magnesium tin nitride (MgSnN$_2$) in R$\bar{3}$m / hybrid DFT (HSE06) / theoretical minimum direct band gap 3.42 eV [observed: MgSnN2 (alloy, Fm-3m): band gap 2.3 eV]